K2PdSe2 [Immm]; PET-OMAD-S (machine-learned potential); mean atomic volume: 26.3 A^3/atom
Lu2CCl2 [R-3m], external pressure of 4.5 GPa; r2SCAN+D3(BJ) (remark: without LO-TO splitting); maximum zone-center phonon frequency (no LO-TO splitting): 581 cm^-1
Cs2GeCl6 [Fm-3m]; DFT-r2SCAN; formation energy from the elements: -1.66 eV atom⁻¹ [measured: formation enthalpy = -1451 kJ/mol (single crystal, 298 K)]
CsIF6 (cesium hexafluoroiodate(V)) [R-3m]; DFT-HSE06; C13: 4.55 GPa; C33: 13.00 GPa; C44: 2.17 GPa; polycrystalline Poisson's ratio ν (Hill average): 0.371; polycrystalline P-wave velocity: 1.708 km/s; transverse acoustic velocity vT in polycrystalline form: 0.773 km/s
ZrAuIn [P-6m2]; DFT-r2SCAN (remark: doubtful: the cell's symmetry or starting geometry may have kept it from a lower structure); mean density of states in a window of roughly ±0.4 eV centred on EF: 0.566 states/eV per atom; largest normal-mode wavenumber at the simulation cell's Brillouin-zone center: 198.9 cm^-1
V3W5 [Im-3m]; DFT-r2SCAN; EPC constant λ: 0.212; mean free path le of conduction electrons at 300 K: 18.14 nm
WAu [Cmme]; DFT-r2SCAN; lowest zone-center optical phonon frequency (negative if imaginary): -38.21 cm^-1
BaCu2Al [R-3m]; MS0; formation energy from the elements: -0.23 eV atom⁻¹
Zr2Au3 [P4/nmm]; DFT-PBEsol; mean density of states in a window of roughly ±0.2 eV centred on EF: 0.484 states/eV per atom
BiSbTe5 [Cm], -2% [010] uniaxial strain; evGW0@r2SCAN; theoretical band-gap energy: 0.88 eV
LiO (lithium peroxide) [C2/m], external pressure of 6 GPa; DFT (LDA); theoretical band-gap energy: 2.92 eV [measured: LiO (P63/mmc) at ambient pressure: optical gap = 3.0 eV (powder, 295 K, UV/Vis diffuse reflectance)]
NaAlAsH [P6_3mc], external pressure of 9 GPa; PBEsol+D3(BJ)-ATM; lowest zone-center optical phonon frequency (negative if imaginary): 92.31 cm^-1; ⟨ε∞⟩: 7.253; directionally averaged long-wavelength refractive index: 2.693; optical birefringence (extraordinary minus ordinary): -0.376
PbCd4Se5 [Imm2]; PET-OMat-S+D3(BJ) (machine-learned potential); mean atomic volume: 30.7 A^3/atom
NaH3N3C3O3Cl [R3m]; OFR2 (remark: doubtful); direction-averaged hole mass mh (harmonic mean): 7.280 m_e
Sc3AlN [P6_3/mmc]; HSE12; mean atomic volume: 17.7 A^3/atom
ordered Ga0.5Al0.5As0.5Sb0.5 [R3m], under biaxial strain of -1% in the (0001) plane; DFT-r2SCAN; strain-induced change in total energy: 2.328 meV per atom; mean in-plane stress (negative in compression): -1.366 GPa
ordered V3Ge0.5Sn0.5 [Pm-3]; DFT-PBEsol; polycrystalline Poisson's ratio ν (Hill average): 0.382; polycrystalline P-wave velocity: 5.804 km/s; transverse acoustic velocity vT in polycrystalline form: 2.537 km/s; θD^el: 355.1 K
WPt2Cu [P4/mmm], under biaxial strain of +0.75% in the (100) plane; TM; mean atomic volume: 14.3 A^3/atom
BaSrLaHfO6 [Cm]; DFT-HSE06 (remark: doubtful: a missing or small moment may come from starting with too little spin, or none); theoretical band-gap energy: 0.00 eV
zinc-blende cadmium sulfide; DD-PBE0; theoretical band-gap energy: 2.11 eV [measured: band gap = 2.4 eV (sphalerite)]
NiAg4 [I4/m]; DFT-PBEsol; theoretical band-gap energy: 0.00 eV
In3PO7 [R3m]; DFT-PBEsol; mean atomic volume: 13.9 A^3/atom
K4SeSO6 [P3m1]; DFT (LDA) (remark: doubtful: it includes the strain energy of another functional's geometry); formation energy from the elements: -1.88 eV atom⁻¹
BaMg4Ge2Si [P4/mmm]; PET-MAD-S 1.6 (machine-learned potential); formation energy from the elements: -0.44 eV atom⁻¹